DFT results

At the r²SCAN level, Na2BiPuO6 in R3 shows a volume of 14.3 Å³/atom.
According to r²SCAN+rVV10, Ge3Te4 in C2/m has a volume of 27.6 Å³/atom.
At the r²SCAN+rVV10 level, Cs6HCl2F3 in C2/m shows a volume of 31.8 Å³/atom.
At the r²SCAN level, Al2GeSe4 in Cccm shows a volume of 24.2 Å³/atom.
At the r²SCAN level, LaMg2Ag2Sn2 in R-3m shows a volume of 23.2 Å³/atom.
At the r²SCAN level, TiPd4Au2 in C2/m shows a volume of 15.6 Å³/atom.
According to r²SCAN, KBa2PaO5 in Immm has a volume of 20.1 Å³/atom.
According to r²SCAN, CaPt2GaGe in P4/nmm has a volume of 18.6 Å³/atom.
According to r²SCAN, TiRu3Al2 in P4/mmm has a volume of 13.7 Å³/atom.
According to r²SCAN, CsPuO2 in R-3m has a volume of 19.9 Å³/atom.
At the r²SCAN level, Ti4SbAs2P in P-3m1 shows a volume of 17.9 Å³/atom.
At the r²SCAN+rVV10 level, BaAgSb2 in P4/nmm shows a volume of 30.5 Å³/atom.
At the r²SCAN level, PdCu5Si2 in Immm shows a volume of 12.2 Å³/atom.
According to r²SCAN, Ni4Sb in Imma has a volume of 12.3 Å³/atom.
According to r²SCAN+rVV10, EuLuAuTe3 in P21/m has a volume of 29.0 Å³/atom.
According to r²SCAN+U+rVV10, NaPbMnCl6 in C2 has a volume of 25.9 Å³/atom.
According to r²SCAN, Pd2Ag3Au4 in C2/m has a volume of 16.8 Å³/atom.
According to r²SCAN+rVV10, Ba2GaSe4 in P21/m has a volume of 29.7 Å³/atom.
At the r²SCAN level, K2PbO3 in Cmc21 shows a volume of 18.5 Å³/atom. In the lab, K2PbO3 (P63/mcm) shows a volume of 15.87 Å³/atom (diffraction).
According to r²SCAN+rVV10, La4MnSe7 in Cm has a volume of 27.9 Å³/atom.
According to r²SCAN, TaCoZn in Cmcm has a volume of 13.7 Å³/atom.
According to r²SCAN, Sc2NiIr in Fm-3m has a volume of 16.2 Å³/atom.
At the r²SCAN level, Y2AuSi in Amm2 shows a volume of 23.4 Å³/atom.
According to r²SCAN, SrAu2Ga2 in P4/nmm has a volume of 21.4 Å³/atom.